[DFT (PBE)] InGaAlN3 in Cc, No. 9: minimum distance from Ga to its nearest neighbors = 1.973 Å, distance from Ga to its farthest first-shell neighbor = 1.984 Å
[DFT (r2SCAN)] Na2FeO4 in Cmcm, No. 63, biaxially strained by -2.4% in the (001) plane: magnetic moment per atom = 0.3 μB per atom
[PET-OMat-S (machine-learned potential)] TaNbCN in P4/mmm, No. 123: stiffness matrix element C44 = 95.16 GPa, ν_VRH = 0.309, speed of sound (longitudinal, polycrystalline) = 6.566 km s⁻¹, polycrystalline shear wave velocity = 3.451 km s⁻¹, Θ_D (elastic) = 514.6 K
[revPBE] hcp Ni, biaxially strained by -1.5% in the (0001) plane: lowest zone-center optical phonon frequency (negative if imaginary) = 121.3 1/cm
[DFT (PBEsol)] TiV2NbO8 in Cmmm, No. 65, -1.5% [100] uniaxial strain: magnetic moment per atom = 0.2 μB per atom
[WC] ScAl3O6 in Cm, No. 8, +3.6% equibiaxial strain in (100), other strain components zero (remark: doubtful): directionally averaged hole effective mass (harmonic mean) = 3.617 mₑ
[revPBE] Mn6InGaC2 in P4/mmm: DOS near E_F (about ±0.2 eV) = 0.742 states/eV per atom, spin polarisation of the electronic states near the Fermi level = -41.40 %, highest spin moment of any atom = 2.549 μB
[revPBE+D3(BJ)] ZnTe: ν_VRH = 0.311, speed of sound (longitudinal, polycrystalline) = 3.743 km s⁻¹, polycrystalline shear wave velocity = 1.962 km s⁻¹, Θ_D (elastic) = 215.8 K; vs experiment: Poisson's ratio = 0.3, longitudinal speed of sound = 3.8 km/s (298 K), Debye temperature = 225.3 K (from elastic constants, ultrasonic elastic constants at low temperature)